We ran DFT-r2SCAN on Ag2GeS3 (Cc) and found that its mean atomic volume is 21.8 A^3/atom. In experiments on Ag2GeS3 (Cmc21), the volume is 22.06 Å³/atom (diffraction).